Computed values

At the PBEsol level, zincblende gallium antimonide (at 2 GPa) shows a lattice constant a of 6.037 Å, a density of 5.780 g/cm³, a mean distance to the nearest neighbour of 2.614 Å, a shortest distance from Sb to its first shell of neighbours of 2.614 Å, a longest distance from Sb to its first shell of neighbours of 2.614 Å and a change in volume of -3.448 %. Measurements on GaSb (F-43m) at ambient pressure find a density of 5.6137 g/cm³ (single crystal, 298 K). Measurements on GaSb (cubic, F-43m) at ambient pressure find a = 6.1 Å.
According to PBEsol, Mg2 N2 Sr1 in P-3m1, no. 164 (+1.6% uniaxial strain along [11-20]) has a lattice constant a of 3.612 Å, a lattice constant c of 6.304 Å, a density of 3.793 g/cm³, a mean distance to the nearest neighbour of 2.269 Å, a shortest distance from Mg to its first shell of neighbours of 2.159 Å and a longest distance from Mg to its first shell of neighbours of 2.227 Å. Experimentally, unstrained Mg2 N2 Sr1 (P-3m1) has a = 3.622, c = 6.359 Å.
According to PBEsol, purple plague (AuAl<sub>2</sub>) (at 5 GPa) has a lattice constant a of 5.924 Å, a density of 8.017 g/cm³, a mean distance to the nearest neighbour of 2.565 Å, a shortest distance from Au to its first shell of neighbours of 2.565 Å, a longest distance from Au to its first shell of neighbours of 2.565 Å and a change in volume of -3.893 %. As measured, AuAl2 (face-centred cubic, Fm-3m) at ambient pressure has a = 6 Å. As measured, AuAl2 (fcc, Fm-3m) at ambient pressure has a density of 7.71 g/cm³ (X-ray density from lattice constant).
According to PBEsol, wurtzite aluminum nitride (+3% biaxial strain in the (0001) plane) has a lattice constant a of 3.208 Å, a lattice constant c of 4.890 Å, a density of 3.123 g/cm³, a mean distance to the nearest neighbour of 1.913 Å, a shortest distance from Al to its first shell of neighbours of 1.913 Å and a longest distance from Al to its first shell of neighbours of 1.927 Å. In experiments on unstrained AlN (2H, P63mc), the density is 3.26 g/cm³. In experiments on unstrained AlN (hexagonal, P63mc), a = 3.11, c = 4.979 Å.